Simulation summary

crystal  symmetry  system  functional  remark  result  experiment
Zr2Mo2C3Si  P6_3mc  uniaxial strain ε = -0.75% along [1-100]  PET-MAD-S 1.6 (machine-learned potential)  -  V/N 12.9 Å³ per atom  -
GeSi2  I-4m2  uniaxial strain ε = -1% along [001]  GFN1-xTB (tight binding)  -  V/N 22.7 Å³ per atom  -
BaHgF4  R-3m  -  PET-MAD-S 1.6 (machine-learned potential)  -  formation enthalpy -2.88 eV atom⁻¹  -
WN  P63mc  +1.5% shear strain between [0001] and [1-100]  r²SCAN  -  average DOS within approximately ±0.2 eV of the Fermi level 0.665 states/eV per atom; average electron speed at the Fermi level 4.030 10⁵ m/s; strain-induced change in total energy 0.566 meV per atom; shear stress σs 0.993 GPa  -
SnGeSe2  Cmc2_1  -  rev-vdW-DF2  -  V/N 25.8 Å³ per atom  -
Cd3In2SnO8  Cm  -  HSE06@PBE  -  computed energy band gap 1.66 eV  -
AuCuIn  P6_3/mmc  -  LDA  doubtful: it includes the strain energy of another functional's geometry  formation enthalpy -0.02 eV atom⁻¹  -
ZrW2TiSi4  Pm  (001)-plane biaxial strain: -0.75%  PBE  -  lattice constant a 4.888 Å; b lattice parameter 3.952 Å; c 6.257 Å; crystal density 8.506 g cm⁻³; mean nearest-neighbour distance 2.514 Å; shortest center-to-vertex distance in the W coordination polyhedron 2.554 Å  -
NiCuAl  P3m1  -  EAM (force field)  doubtful: it relaxed to a cell whose proportions differ from the given one's by over 8%  V/N 13.1 Å³ per atom  -
WMoSe2Te2  P3m1  (0001)-plane biaxial strain: +2.25%  PBE+D3(BJ)  -  lattice constant a 3.463 Å; c 13.08 Å; crystal density 8.469 g cm⁻³; mean nearest-neighbour distance 2.615 Å; shortest center-to-vertex distance in the Mo coordination polyhedron 2.557 Å; distance from molybdenum to the furthest atom in its first coordination sphere 2.723 Å  -
Cd2ZnS3  P3m1  -  PBE  -  crystal density 4.444 g cm⁻³; mean nearest-neighbour distance 2.460 Å; lattice constant a 4.071 Å; c 10.06 Å; average S-site bond length (4 nearest neighbors) 2.503 Å  -
wurtzite AlN  P63mc  +2% uniaxial strain along [11-20]  PET-MAD-S 1.6 (machine-learned potential)  -  V/N 10.5 Å³ per atom  unstrained AlN (P63mc): volume 10.43 Å³/atom (diffraction)
Ti4S4Te3Se  -  ultrathin sheet  PBE  doubtful  electron work function 4.77 eV  -
WNiSi4  R-3m  at 2.5 GPa  WC  doubtful  average DOS within approximately ±0.2 eV of the Fermi level 0.194 states/eV per atom  -
Ge3Si5  Cmm2  -  MACE-MPA-0 (machine-learned potential)  -  V/N 21.4 Å³ per atom  -
zinc-blende GaSb  F-43m  -  r²SCAN  -  G_VRH 31.85 GPa; VRH Young's modulus 79.31 GPa; elastic stiffness coefficient c11 83.11 GPa; elastic stiffness coefficient c12 36.19 GPa; elastic stiffness coefficient c44 39.10 GPa  shear modulus 34.2 GPa (isotropic average of measured elastic constants), Young's modulus 88 GPa (zincblende, isotropic polycrystal average), C11 88.42 GPa (zincblende, 298 K), C12 40.23 GPa (single crystal, 300 K), C44 43.4 GPa